Simulation summary

ordered Hf₀.₂₅Ti₀.₇₅Si (Pmmm, No. 47) by DFT-PBE => electronic density of states near the Fermi level (within about 0.2 eV) 0.529 states/eV per atom
rock-salt InSe (Fm3̄m, No. 225) by DFT-r2SCAN => electronic density of states near the Fermi level (within about 0.2 eV) 0.477 states/eV per atom, average Fermi velocity 8.558 10⁵ m/s
V3Ti3Al2C4 (P3m1), +0.75% shear strain between [0001] and [1-100] by TPSS => electronic density of states near the Fermi level (within about 0.4 eV) 0.437 states/eV per atom
vacancy-ordered double perovskite Cs₂TeCl₆, uniaxially strained by -2.4% along [110] by DFT-HSE06 => calculated bandgap energy 3.55 eV [experiment: unstrained Cs2TeCl6 (Fm-3m): optical gap 3.15 eV (powder, 300 K, UV-vis absorption)]